Computed values

When Cu₄Ca₃Sr in P3m1 (-2% strain applied along the [11̄00] axis) is calculated with DFT-PBEsol, the cell volume per atom is 26.4 Å³/atom.
When Pt₄TaBa₂Si₃ in P4̄m2 is calculated with DFT-PBEsol, the cell volume per atom is 19.6 Å³/atom.
We ran DFT-PBEsol on Ni₂Pt₂Pd₃Fe₃ in Pm and found that its cell volume per atom is 13.1 Å³/atom.
We ran DFT-PBEsol on α-Li₃Sb (biaxially strained by +2.4% in the (0001) plane) and found that its cell volume per atom is 20.2 Å³/atom. When unstrained Li3Sb (P63/mmc) is measured, the volume is 19.88 Å³/atom (diffraction).
When CuNiY₂ in P2₁/m is calculated with DFT-PBEsol, the cell volume per atom is 20.0 Å³/atom.
When PbO in Fm3̄m is calculated with PET-OMat-S (machine-learned potential), the cell volume per atom is 18.2 Å³/atom. Experiment gives PbO (P4/nmm) a volume of 19.83 Å³/atom (295 K, diffraction).
When C₄H₆N₂Te₂Ge in Pmmn is calculated with rVV10, the cell volume per atom is 16.0 Å³/atom.
When TiPbO₃ in R3c is calculated with PET-OMat-S (machine-learned potential), the cell volume per atom is 13.0 Å³/atom. Experimentally, TiPbO3 (P4mm) has a volume of 12.68 Å³/atom (298 K, diffraction).